Sr2Co3Sb4 (space group P-4m2, no. 115) was studied in PBEsol, where its electronic density of states near the Fermi level (within about 0.2 eV) equals 0.734 states/eV per atom, its near-EF spin polarization equals -6.82 %, its Hill shear modulus equals 37.06 GPa, its VRH-averaged elastic modulus E equals 95.03 GPa, its single-crystal elastic constant C11 equals 137.5 GPa and its single-crystal elastic constant C12 equals 43.82 GPa.
Ba4SbBr5 (space group C2/m, no. 12) was studied in r²SCAN, where its formation energy equals -2.30 eV atom⁻¹.
Within PBEsol, V2InO6 (space group C2/m, no. 12) is found to have an electronic density of states near the Fermi level (within about 0.2 eV) of 0.376 states/eV per atom, a near-EF spin polarization of 88.45 % and a highest spin magnetic moment among all atomic sites of 0.499 Bohr magnetons.
Within HISS, FeSnPb (space group Ima2, no. 46) (AFM, alternating (110) planes) is found to have a calculated electronic band gap of 0.00 eV.
InGa4N3Sb2 (space group Imm2, no. 44) was studied in r²SCAN, where its volume equals 18.8 Å^3/atom.
C4N5S3 (space group P-1) (at 1.5 GPa) was studied in r²SCAN, where its electronic density of states near the Fermi level (within about 0.4 eV) equals 0.166 states/eV per atom.
SnO (space group Pca21, no. 29) was studied in HSE06, where its calculated minimum vertical band gap equals 2.819 eV, its hole effective mass mh* harmonically averaged over directions equals 0.759 m_0 and its median of the energy distribution of optical transitions equals 5.042 eV. In experiments on SnO (P4/nmm), the smallest direct gap is 2.5 eV.
BaCuTe2 (space group P4/nmm, no. 129) was studied in rVV10 (remark: doubtful: it includes the strain energy of another functional's geometry), where its formation energy equals -0.90 eV atom⁻¹.
NbP2 (space group C2/m) (-3% biaxial strain in the (010) plane) was studied in r²SCAN, where its volume equals 15.5 Å^3/atom.
Within N12, ordered SrAl1.5Ga0.5Se4 (space group Pm, no. 6) is found to have a hole effective mass mh* harmonically averaged over directions of 0.704 m_0.
C4H5BrN2O (space group P-1, no. 2) (at a pressure of 3 GPa) was studied in HSE06+D3(BJ), where its calculated minimum vertical band gap equals 4.651 eV.
Ca2VInAl2S8 (space group P-42m, no. 111) was studied in HSE06, where its calculated electronic band gap equals 2.57 eV.
Ba2UAg2S5 (space group C2/m, no. 12) was studied in PBEsol, where its mass density equals 6.085 g/cm^3, its mean nearest-neighbor separation equals 2.634 Å, its lattice parameter along the a axis equals 13.70 Å, its b lattice parameter equals 4.116 Å, its unit-cell edge length c equals 9.769 Å and its conventional unit-cell parameter β equals 118.2 °.
MnFe2SiGe (space group Pm, no. 6) was studied in PBEsol, where its volume equals 12.3 Å^3/atom.
Within LAK, NbRu5C4 (space group P4/mmm) is found to have a volume of 11.4 Å^3/atom.
Within WC, Sb2Se3 (space group R-3m, no. 166) (at a pressure of 2 GPa) is found to have a calculated electronic band gap of 0.00 eV. When Sb2Se3 (Pnma) at ambient pressure is measured, the band gap is 1.18 eV (298 K).
Within HSE06, filled β-cristobalite-type CsTaN2 is found to have a calculated minimum vertical band gap of 3.105 eV and a median of the energy distribution of optical transitions of 6.777 eV. In experiments on CsTaN2 (Fd-3m), the band gap is 2.2 eV (powder, diffuse reflectance).
Within HSE06, ScInS2 (space group P63/mmc, no. 194) is found to have a lattice parameter along the a axis of 3.738 Å, a unit-cell edge length c of 14.94 Å, a mass density of 4.113 g/cm^3, a mean nearest-neighbor separation of 2.731 Å, a shortest In nearest-neighbour distance of 3.157 Å and a distance from In to its farthest first-shell neighbor of 3.157 Å.
Within PBEsol, TaFeCo4 (space group F-43m, no. 216) (constrained to the HfFeCo4 lattice) is found to have a total magnetic moment per atom of 1.13 μB/atom.
Within HSE06, KYIn2Cl6 (space group R3, no. 146) is found to have an electron effective mass of 0.90 m_0.
Within SCAN0, MgSn2I6 (space group C2/m, no. 12) (constrained to the MgGe2I6 lattice) is found to have a calculated minimum vertical band gap of 3.309 eV.
Within r²SCAN, Sc4ZrFe5 (space group P4/mmm, no. 123) (at a pressure of 4 GPa) (remark: doubtful: the run may have ended in a false, metastable or unconverged electronic or spin state) is found to have a lattice parameter along the a axis of 3.205 Å, a unit-cell edge length c of 15.14 Å, a mass density of 5.874 g/cm^3, a mean nearest-neighbor separation of 2.696 Å, a shortest Sc nearest-neighbour distance of 2.655 Å and a distance from Sc to its farthest first-shell neighbor of 2.812 Å.
Within PET-OMAD-S (machine-learned potential), Mg2AuInS4 (space group Amm2, no. 38) is found to have a total energy with respect to the I-42m-ordered phase of 41.41 meV atom⁻¹.
LaSi4C4 (space group P-6m2) was studied in PBEsol, where its electronic density of states near the Fermi level (within about 0.2 eV) equals 0.361 states/eV per atom.
HfPtS3Te (space group P3m1, no. 156) was studied in TPSS, where its calculated minimum vertical band gap equals 0.938 eV.
Within HSEsol, C5H4N2O3Se2 (space group P-1, no. 2) (at a pressure of 2 GPa) is found to have a calculated electronic band gap of 2.85 eV.
Sr2LiO2I (space group R-3m, no. 166) was studied in HSEsol, where its calculated electronic band gap equals 3.21 eV.
MnTe (space group P63/mmc, no. 194) (+2% (0001) biaxial strain) was studied in r²SCAN, where its calculated electronic band gap equals 0.43 eV. As measured, unstrained MnTe (hexagonal, P63/mmc) has an optical gap of 1.25 eV (300 K, optical absorption and reflection).
CaIrNi (space group Imma, no. 74) was studied in optPBE-vdW, where its electronic density of states near the Fermi level (within about 0.2 eV) equals 0.748 states/eV per atom.
Hg4Se3Te (space group R3m) (-1% biaxial strain in the (0001) plane) was studied in Stillinger-Weber (force field), where its elastic strain energy equals 1.401 meV atom⁻¹ and its mean in-plane normal stress in the tension-positive convention equals -0.762 GPa.
Ti4CrMoNi2 (space group P4/mmm, no. 123) was studied in r2SCAN+rVV10, where its volume equals 13.9 Å^3/atom.
Within SCAN+rVV10, ordered BaZn0.5Hg0.5O2 (space group P2/m, no. 10) is found to have a volume of 22.7 Å^3/atom.